First-principles data

We ran HSE06 hybrid DFT on CuScTe2 (space group R3m) and found that its theoretical energy band gap is 0.98 eV.
When D1a WNi4 is calculated with SCAN (remark: doubtful: it includes the strain energy of another functional's geometry), the formation energy from the elements is -0.06 eV/atom.
When ReMn2Ga (space group Fm-3m) is calculated with HSE06 hybrid DFT, the G_Hill is 152.4 GPa, the E_Hill is 388.7 GPa, the elastic tensor component C11 is 469.8 GPa, the elastic tensor component C12 is 197.6 GPa, the elastic tensor component C44 is 164.3 GPa and the ν (Hill average) is 0.275.
We ran PBEsol+D3(BJ) on Sr3SSe2 (space group Immm) and found that its formation energy from the elements is -2.35 eV/atom.
We ran DFT-LDA on CaZn3SeTe3 (space group R3m) ((0001)-plane biaxial strain: +1.6%) and found that its strain energy is 4.003 meV per atom and its avg. in-plane stress (+ = tension) is 1.359 GPa.
We ran HSE06 hybrid DFT on ZrNb2Si2C5 (space group P3m1) and found that its average volume per atom is 12.9 Å³ per atom.
We ran rVV10 on NBrCl (space group P-1) ((100)-plane biaxial strain: +1.6%) (remark: without LO-TO splitting) and found that its top zone-centre optical mode is 2303 1/cm.
We ran r2SCAN meta-GGA on Si3Ge2Sn (space group I-4m2) and found that its effective mass of electrons is 0.28 mₑ.
We ran HSE12s on Ta2Nb7 (space group C2/m) ((100)-plane biaxial strain: +1%) and found that its density of electronic states g(E) within roughly 0.2 eV on either side of the Fermi level is 1.203 states/eV per atom, its strain energy is 1.947 meV per atom and its avg. in-plane stress (+ = tension) is 1.017 GPa.
When LiIBr2 (space group P63/mmc) (+1% [1-100] uniaxial strain) is calculated with r2SCAN meta-GGA, the avg. transverse strain εT is -0.201 %.
When CaRh2GaSi (space group I4mm) is calculated with r2SCAN meta-GGA, the theoretical energy band gap is 0.00 eV.
We ran PET-OMAD-S (machine-learned potential) on AlB2-type magnesium diboride (space group P6/mmm) (-3% [11-20] uniaxial strain) (remark: without LO-TO splitting) and found that its top zone-centre optical mode is 763 1/cm.
When Cd2AsBr (space group I-42d) is calculated with PET-OMAD-S (machine-learned potential), the elastic tensor component C44 is 14.08 GPa and the ν (Hill average) is 0.369.
We ran DFT-LDA on Ti5Cu (space group P4/mmm) and found that its density of electronic states g(E) within roughly 0.2 eV on either side of the Fermi level is 1.158 states/eV per atom.
Experimentally, unstrained PtCoO2 (delafossite, R-3m) has a resistivity of 2.1 μΩ cm (single crystal, in the basal plane, 295 K, four-probe a.c. transport). When PtCoO2 (space group R-3m) (+2.25% shear strain between [0001] and [11-20]) is calculated with DFT (PBEsol), the electron-phonon resistivity at 300 K is 3.9 uOhm cm.
We ran HSE06 hybrid DFT on SrCd2Ge2 (space group I4/mmm) and found that its density of electronic states g(E) within roughly 0.2 eV on either side of the Fermi level is 0.353 states/eV per atom.
When BeCdSi2As4 (space group I-4) (-1.5% [001] uniaxial strain) is calculated with WC, the strain energy is 1.136 meV per atom and the uniaxial tensile stress (negative in compression) is -1.113 GPa.
We ran DFT (PBEsol) on CaPtFeSi2 (space group I-4m2) and found that its bulk elastic modulus is 134 GPa.
When Cs2MgSnTe4 (space group I-42m) is calculated with LDA (VWN), the theoretical energy band gap is 1.07 eV.
We ran r2SCAN meta-GGA on Ga3Al4P3As4 (space group R3m) and found that its average volume per atom is 21.8 Å³ per atom.
We ran PET-MAD-S 1.6 (machine-learned potential) on SiC2N4 (space group Pn-3m) and found that its average volume per atom is 20.8 Å³ per atom.
We ran optB88-vdW on LaCo2B2 (space group I4/mmm) (P = 3 GPa) and found that its density of electronic states g(E) within roughly 0.2 eV on either side of the Fermi level is 0.431 states/eV per atom.
We ran HSE06 hybrid DFT on Ta3W2V (space group P4/mmm) and found that its average volume per atom is 16.5 Å³ per atom.
When NbRh2Hg (space group I4/mmm) (-1% biaxial strain in the (001) plane) is calculated with SevenNet-l3i5 (machine-learned potential) (remark: without LO-TO splitting), the top zone-centre optical mode is 170 1/cm.
We ran r2SCAN meta-GGA on Ga3NAs2 (space group P3m1) ((10-10)-plane biaxial strain: +2.4%) and found that its frequency of the lowest Γ-point optical mode (negative values denote imaginary frequencies) is 60.54 1/cm.
We ran DFT (PBEsol) on Nb2TaRh (space group P4/mmm) and found that its density of electronic states g(E) within roughly 0.2 eV on either side of the Fermi level is 0.907 states/eV per atom, its average electron speed at the Fermi level is 3.702 10⁵ m/s, its G_Hill is 50.96 GPa, its E_Hill is 141.8 GPa, its elastic tensor component C11 is 265.3 GPa and its elastic tensor component C12 is 231.2 GPa.
When Ba2SeH2 (space group P-3m1) is calculated with HSE06 hybrid DFT, the θD from the mean sound velocity is 233.6 K.
We ran DFT (PBEsol) on BaIr2Si2 (space group I4/mmm) and found that its average volume per atom is 19.6 Å³ per atom.
We ran r²SCAN+D3(BJ) on In3GaSe2S2 (space group R3m) (-1% biaxial strain in the (0001) plane) (remark: without LO-TO splitting) and found that its top zone-centre optical mode is 299 1/cm.
Experimentally, unstrained BaSiO3 (P212121) has a static permittivity of 11.1 (polycrystal, 92.4% dense, Hakki-Coleman resonator). When barium metasilicate (space group R-3m) (-3% [1-100] uniaxial strain) is calculated with r²SCAN+D4, the static k value is 19.8.
When Ta2Mo3Ni (space group R-3m) is calculated with DFT (PBEsol), the θD from the mean sound velocity is 332.2 K.
When GaGeIO6 (space group P312) is calculated with r2SCAN meta-GGA, the theoretical energy band gap is 1.64 eV.